crystal	space group	case	experimental value	theory	remark	V/N [Å3/atom]
AgGaGeSe₄	#82	-	-	DFT-LDA	-	23.4
Au5GaP	P4/mmm	-	-	DFT (PBEsol)	-	17.3
Ir8Ag	I4/mmm	-	-	r2SCAN meta-GGA	-	14.9
NaInAs	C2/m	-	-	r2SCAN meta-GGA	-	25.1
Ag₃LaYZn	#8	-2% isotropic strain within the (100) plane	-	r2SCAN meta-GGA	-	22.2
HgCd3STe3	R3m	-	-	HSE06 hybrid DFT	-	32.8
TiTa2W8	C2/m	-	-	DFT (PBEsol)	-	15.9
Lu₄O₁₂RhSc₂	#1	-	-	r2SCAN meta-GGA	-	12.2
NbSbZr₂	#40	-	-	PET-OMAD-S (machine-learned potential)	-	20.1
Ga₂GeN	#194	at 9 GPa	-	DFT (PBEsol)	-	12.9
As₂Br₂SSe	#6	-	-	r²SCAN+D3(BJ)	-	26.1
Ag₂AsBaSbSr	#44	-	-	SevenNet-0 (machine-learned potential)	-	29.3
Sr2ScRuO6	P4/mmm	P4/mmm order with 33% unlike pairs	-	r2SCAN meta-GGA	-	12.8
BaZrTi2O7	C2	-	-	SCAN+rVV10	-	15.1
PdAg3Au3In5	P3m1	-	-	HSEsol	-	21.0
Ti3Fe4In	P4/mmm	-	-	r2SCAN meta-GGA	-	13.2
GeNdPt₂Si	#107	-	-	r2SCAN meta-GGA	doubtful: the cell isn't fully relaxed	18.4
Cd₂Hg₃S₆Zn	#156	-	-	r2SCAN meta-GGA	-	24.8
C₁₂H₁₂O₄	#12	at 3 GPa	C12H12O4 (C2/m) at ambient pressure: volume 9.20 Å³/atom (293 K, diffraction)	r²SCAN+D3(BJ)	-	7.5
C₁₂H₁₆NiO₂Te₈	#2	-	-	HSE06+D3(BJ)	-	13.9
lead monotelluride	#194	-2% axial strain in the [0001] direction	unstrained PbTe (Fm-3m): volume 33.73 Å³/atom (diffraction)	SCAN	-	34.5
C₁₄H₂₄Sn₂	#12	-	-	HSE06+D3	-	10.9
H₆LiMnNa₂	#164	-	-	MACE-MPA-0 (machine-learned potential)	-	11.6
Pb3SnHf2O9	P4/mmm	at 1.5 GPa	-	DFT (PBEsol)	-	13.7